Simulation summary

ordered Ge0.375Si0.625 (P3m1, No. 156) ((0001) plane strained biaxially by -3%, remaining dimensions unchanged) was studied in PBE+rVV10L, where its strain energy equals 27.43 meV/atom and its direction-averaged in-plane stress σ_ip (positive for tension) equals -7.178 GPa.
Pb2ZrTiO6 (Pmm2, No. 25) was studied in HSE, where its calculated bandgap energy equals 3.44 eV.
ordered In0.375Al0.625N (P3m1, No. 156) was studied in GGA-PBEsol, where its mean atomic volume equals 12.3 Å3/atom.
CrN (I4/mmm, No. 139) (P = 10 GPa) was studied in GGA-PBEsol, where its maximum local spin moment equals 1.865 μ_B. As measured, CrN (orthorhombic antiferromagnetic, Pnma) at ambient pressure has an ordered moment of 2.36 μB (for Cr, neutron diffraction).
Y2Bi2Se3Te3 (Cm) (-1.5% biaxial strain in the (100) plane) was studied in PBE+D3(BJ), where its calculated direct band gap equals 0.934 eV.
Within MACE-MPA-0 (machine-learned potential), AlB2 (P6/mmm) (-4.5% biaxial strain in the (0001) plane, other dimensions held) is found to have a strain energy of 82.82 meV/atom and a direction-averaged in-plane stress σ_ip (positive for tension) of -39.86 GPa.
ordered Sn0.2Si0.8C (P3m1, No. 156) was studied in GGA-PBE, where its electron effective mass equals 0.35 m₀.
BAlN2 (P3m1, No. 156) was studied in HSE06@PBE, where its calculated direct band gap equals 6.272 eV.